Simulation summary

AlRuTa (I4mm, #107) by GGA-PBEsol → bulk elastic modulus 203 GPa
Ag2PbS3 (Cmc21, #36) by r²SCAN → ΔEf -0.18 eV/atom
Fe2GaMoN (P4/mmm, #123) by r2SCAN+SOC → magnetic moment 0.81 μ_B/atom
AsCo4Ge3La2 (Amm2, #38), at the lattice parameters of La2Co4Sb3As by GGA-PBEsol → lowest q = 0 optical phonon frequency ν_opt (minus sign if imaginary) 70.54 1/cm
ReO3-type CaF6Zr, (001) in-plane biaxial strain of +2.4%, no out-of-plane cell relaxation by AM05 → total energy per atom referenced to zero strain 11.00 meV per atom, mean in-plane stress (negative in compression) 3.527 GPa
Li3PSe4 (Pmn21, #31) by HSE06 → computed band gap 2.93 eV
AlB2GaP4 (Pm, #6) by r²SCAN → volume 15.9 Å³ per atom
AlAs4Ga2Tl (I-42m, #121) by GFN1-xTB (tight binding) → lowest q = 0 optical phonon frequency ν_opt (minus sign if imaginary) 44.09 1/cm
tetragonal BaO2 (I4/mmm, #139) by SCAN0 → computed minimum direct band gap 4.817 eV
Ti4GeC2S (P-6m2) by GGA-PBEsol (remark: without LO-TO splitting) → ω_max(Γ) 636 1/cm
AlPSi (P3m1, #156), (0001) plane strained biaxially by -4.5% by B3LYP → computed minimum direct band gap 3.414 eV
CsO8S2Y (P-3m1, #164) by r2SCAN+D3(BJ)-ATM (remark: without LO-TO splitting) → ω_max(Γ) 1290 1/cm
HfNb4Ta3 (P4/mmm, #123) by HISS → density of states N(E) averaged over approximately EF ± 0.2 eV 1.184 states/eV per atom
HgMg2Se8Zn5 (P3m1, #156), at the lattice parameters of Mg2HgZn5S8 by HSE06 (remark: without LO-TO splitting) → ω_max(Γ) 401 1/cm
rock-salt AlP by LDA → density of states N(E) averaged over approximately EF ± 0.2 eV 0.330 states/eV per atom, mean Fermi speed 6.705 10⁵ m/s, energy relative to zinc blende 218.9 meV per atom
Hf2AgCu (P4/mmm) by r²SCAN → calculated density 12.23 g/cm³, mean NN distance 2.845 Å, lattice parameter a 3.032 Å, unit-cell edge length c 7.799 Å, mean bond length between the Ag site and its 14 nearest neighbours 3.144 Å
Al4InPSb4 (I-4, #82) by BEEF-vdW → volume 29.3 Å³ per atom
AlBGaP3 (Imm2, #44) by GGA-PBEsol → ΔEf -0.26 eV/atom
Ag2As3CuSr3 (R32, #155), (10-10) plane strained biaxially by -3% by r²SCAN → volume 23.3 Å³ per atom
hexagonal B2Mg by r²SCAN → density of states N(E) averaged over approximately EF ± 0.4 eV 0.213 states/eV per atom, polarization-averaged intraband plasma energy 7.094 eV, ħω_p,ab 7.259 eV, ħω_p,c 6.752 eV, (ρλ)_avg over directions 9.313 10⁻¹⁶ Ω m², bulk resistivity × MFP, basal plane 8.645 10⁻¹⁶ Ω m² [lab value: plasma energy = 6.3 eV (in the basal plane, 295 K, ellipsometry and reflectivity), plasma energy = 6.3 eV (roughly, along c, from the spectral weight below 1.7 eV, at room temperature, by ellipsometry and reflectivity, on a single crystal)]
CdMn2O6Ti (R3, #146), at the lattice parameters of CdMn2SnO6 by r²SCAN → lowest q = 0 optical phonon frequency ν_opt (minus sign if imaginary) 113.7 1/cm
Mo4Nb2W3 (P-3m1, #164) by HSE06 → volume 16.0 Å³ per atom
CSi6Sn (P-42m, #111), (001) plane strained biaxially by +1.2% by LDA → computed band gap 0.00 eV
La2OsPd (Amm2) by PET-OMat-S (machine-learned potential) (remark: doubtful: it relaxed to a cell whose proportions differ from the given one's by over 8%) → Voigt–Reuss–Hill shear modulus 18.98 GPa, Young's modulus (Voigt–Reuss–Hill average) 52.50 GPa, ν (Hill average) 0.383, longitudinal sound speed in the polycrystalline material 3.222 km s⁻¹, polycrystalline transverse sound velocity 1.403 km s⁻¹, θD^el 161.9 K
Al5InN6 (P31m, #157) by r²SCAN → ΔEf -1.41 eV/atom
Cd2MgS3 (P3m1, #156), (0001) in-plane biaxial strain of -3%, no out-of-plane cell relaxation by GGA-PBEsol → total energy per atom referenced to zero strain 19.38 meV per atom, mean in-plane stress (negative in compression) -4.566 GPa
AsIn3S3 (Cm, #8) by r²SCAN → ΔEf -0.62 eV/atom
Mg2GaSi (Amm2) by HSE06 (remark: doubtful: it includes the strain energy of another functional's geometry) → ΔEf -0.10 eV/atom
BaCuSn3 (I4mm, #107), (100) in-plane biaxial strain of +1%, no out-of-plane cell relaxation by BEEF-vdW → computed band gap 0.00 eV
Cd2O6PY (R-3, #148) by GW (G0W0@HSE06) → computed minimum direct band gap 4.200 eV
Ni5Ta (P-62m, #189), at the lattice parameters of VNi5 by HSE06 → lowest q = 0 optical phonon frequency ν_opt (minus sign if imaginary) 147.5 1/cm
ordered In0.5Al0.5Sb (P-4m2, #115), (001) plane strained biaxially by -0.8% by r²SCAN → total energy per atom referenced to zero strain 0.988 meV per atom, mean in-plane stress (negative in compression) -0.617 GPa